Calculated properties

crystal & symmetry & system & theory & remark & result & expt. \\
\hline
Pb4SnSe3Te2 & R3m & - & mBEEF & doubtful: it includes the strain energy of another functional's geometry & formation energy from the elements -0.43 eV/atom & - \\
alpha-titanium & P6_3/mmc & +6.75% shear strain between [0001] and [11-20] & DFT (r2SCAN) & - & mean NN distance 2.795 Å; shortest Ti nearest-neighbour distance 2.795 Å; largest Ti–ligand distance in the first coordination shell 2.955 Å & - \\
gadolinium cuprate & I4/mmm & -1.6% uniaxial strain along [100] & DFT (PBEsol) & - & average volume per atom 12.5 Å^3/atom & unstrained Gd2CuO4 (I4/mmm): volume 12.75 Å³/atom (diffraction) \\
NiAl3 & Pmmm & - & SCAN & - & average volume per atom 13.7 Å^3/atom & - \\
CuP2WSe6 & C2 & - & MVS & doubtful: a missing or small moment may come from starting with too little spin, or none & mean density of states in a window of roughly ±0.2 eV centred on EF 0.474 states/eV per atom & - \\
USbBi & P4/nmm & - & HLE17 & - & mean density of states in a window of roughly ±0.2 eV centred on EF 1.114 states/eV per atom; spin polarisation near the Fermi level 15.16 %; largest on-site spin moment 2.985 μ_B & - \\
Li3AcBi2 & P-3m1 & - & DFT (PBEsol) & doubtful: the gap is so narrow that the bands may be crossed or inverted & calculated minimum direct energy gap 0.618 eV & - \\
rock-salt NbC & Fm-3m & - & BLYP & - & mean density of states in a window of roughly ±0.2 eV centred on EF 0.400 states/eV per atom; average band velocity magnitude at EF 7.490 10⁵ m/s & - \\
C20F14N4 & P-1 & at 3 GPa & HSE06+D3(BJ) & - & calculated band gap Eg 2.39 eV & - \\
KNbSe3 & Pm-3m & - & SCAN & - & mean density of states in a window of roughly ±0.2 eV centred on EF 0.449 states/eV per atom & - \\
Cd4HgSTe4 & R3m & - & DFT (LDA) & - & average volume per atom 31.7 Å^3/atom & - \\
Au2PdIn & I4/mmm & - & optB86b-vdW & - & average volume per atom 17.6 Å^3/atom & - \\
calcium hydride & Fm-3m & started as fluorite & DFT (r2SCAN) & - & average volume per atom 13.3 Å^3/atom & CaH2 (Pnma): volume 12.23 Å³/atom (293 K, diffraction) \\
Rh4CuAl5 & P4/mmm & - & DFT (PBEsol) & - & mean density of states in a window of roughly ±0.2 eV centred on EF 0.245 states/eV per atom & - \\
YNi3B2 & P6/mmm & - & hybrid DFT (HSE06) & - & mean density of states in a window of roughly ±0.2 eV centred on EF 0.297 states/eV per atom & - \\
Nb2O5 & Pmma & +2% biaxial strain in the (001) plane & DFT (r2SCAN) & - & calculated band gap Eg 1.66 eV & Nb2O5 (phase not stated): band gap 3.4 eV (n-type) \\
AsSb & Fm-3m & - & HSE06+D3(BJ) & - & calculated band gap Eg 0.00 eV & AsSb (R3m): band gap 0 eV (metallic, no gap) \\
Mn4Se3S & P-43m & on the lattice of Mg4Se3S & DFT (LDA) & - & mean density of states in a window of roughly ±0.2 eV centred on EF 0.517 states/eV per atom; spin polarisation near the Fermi level -49.67 %; largest on-site spin moment 4.151 μ_B & - \\
K2CuAuBr6 & I4/mmm & - & DFT (PBEsol) & - & strong-absorption onset (α = 10 μm⁻¹) 0.690 eV; refractive index n (λ = 589 nm) 1.145; extinction coefficient k at 589 nm 1.102; refractive index n (λ = 193 nm) 2.115; extinction coefficient k at 193 nm 0.751 & - \\
Au2HgSiSe4 & Pmn21 & - & PET-OMAD-S (machine-learned potential) & - & GH 11.57 GPa; Hill-averaged Young's modulus 31.31 GPa; ν (Hill average) 0.353; longitudinal sound velocity vl (polycrystalline) 2.532 km s⁻¹; polycrystalline shear wave velocity 1.206 km s⁻¹; θD^el 139.1 K & - \\
IrTi7 & P2/m & - & DFT (r2SCAN) & - & mean density of states in a window of roughly ±0.2 eV centred on EF 1.429 states/eV per atom; total-energy difference E − E_Fm-3m -115.2 meV/atom & - \\
Ni3Sb & I4/mmm & - & OFR2 & - & average volume per atom 12.5 Å^3/atom & Ni3Sb (Pmmn): volume 13.02 Å³/atom (diffraction) \\
Ge7Si & P-4m2 & -0.8% biaxial strain in the (001) plane & DFT (r2SCAN) & - & average volume per atom 22.2 Å^3/atom & - \\
KCaPO4 & P2_1/c & - & BLYP & - & me* 0.55 m_e & - \\